DFT (PBE) run on MgO2 in Pa-3, No. 205, ε_biax = -0.5% in the (110) plane finished: V/N = 9.8 Å^3/atom
WC run on ZrVC2 in R-3m finished: V/N = 10.7 Å^3/atom
PBE+SOC run on fcc Rh finished: V/N = 14.1 Å^3/atom [measured: volume = 13.75 Å³/atom (diffraction)]
PET-OMAD-S (machine-learned potential) run on In3GaSbP3 in R3m, No. 160, ε_biax = -1.5% in the (0001) plane finished: V/N = 25.6 Å^3/atom
DFT (PBE) run on In6N5As in Cm finished: V/N = 17.9 Å^3/atom
DFT-LDA run on InLiO in P4/mmm, No. 123, ε_biax = +1% in the (001) plane finished: V/N = 13.0 Å^3/atom
DFT (PBE) run on LaLuAl2O6 in I-42m, No. 121, ε_biax = +3% in the (001) plane finished: V/N = 11.1 Å^3/atom
vdW-DF-cx run on YPd2Si2 in I4/mmm, No. 139 finished: V/N = 16.8 Å^3/atom
SevenNet-l3i5+D3(BJ) (machine-learned potential) run on GaAl6N7 in R3m, at 10 GPa finished: V/N = 10.1 Å^3/atom
rigid-ion Morse (force field) run on GeSiO4 in P2_1/c, No. 14 finished: V/N = 8.9 Å^3/atom
DFT (r2SCAN) run on LaAgO2 in R-3m, No. 166, under an applied pressure of 10 GPa finished: V/N = 17.9 Å^3/atom
DFT (PBE) run on NbSiO4 in Cmmm finished: V/N = 9.9 Å^3/atom